Computed values

MgS (space group F-43m) was studied in PBEsol, where its low-frequency dielectric constant equals 6.7. Experimentally, MgS (rock salt, Fm-3m) has a static permittivity of 11.
Al2 In1 N3 (space group P3m1) was studied in PBEsol (remark: doubtful), where its low-frequency dielectric constant equals 10.1.
Within PBEsol, Al3 N4 Sc1 (space group Pm-3m) (+1% axial strain in the [110] direction) is found to have a low-frequency dielectric constant of 35.5. In experiments on Sc0.25Al0.75N (alloy, wurtzite, P63mc), the static permittivity is 22 (film, along c, 300 K, capacitance-voltage).
Al2 S1 Se1 (space group P-6m2) was studied in PBE+D3(BJ), where its low-frequency dielectric constant equals 8.3.
I1 Mg1 S2 Sc1 (space group I-4m2) (same cell size and shape as MgScSe<sub>2</sub>I) was studied in PBEsol, where its low-frequency dielectric constant equals 16.0.
Within PBE+D3(BJ), Se2 Si1 (space group Ibam) (same cell size and shape as SiS<sub>2</sub>) is found to have a low-frequency dielectric constant of 8.2.
zinc-blende CdTe (same cell size and shape as HgTe) was studied in PBEsol (remark: doubtful), where its low-frequency dielectric constant equals 12.7. In the lab, unstrained CdTe (zincblende, F-43m) shows a static permittivity of 10.2 (300 K).
Sc2InGaO6 (space group R3) (+3% uniaxial strain along [1-100], other dimensions held) was studied in PBEsol, where its low-frequency dielectric constant equals 19.8.